LiMnO2 (lithium manganese oxide) in P2/c, at p = 2 GPa; PBE0; maximum site-projected spin moment: 3.694 μB; vs observed: LiMnO2 (Pmmn): ordered moment = 3.69 μB (for Mn, at 11 K, by neutron diffraction, on a powder)
Sr3VMnO8 (strontium vanadium manganese oxide) in R3m, (0001) in-plane biaxial strain of +3%; PBEsol; maximum site-projected spin moment: 1.583 μB; E_strain: 8.953 meV/atom; direction-averaged in-plane stress σip (positive for tension): 3.555 GPa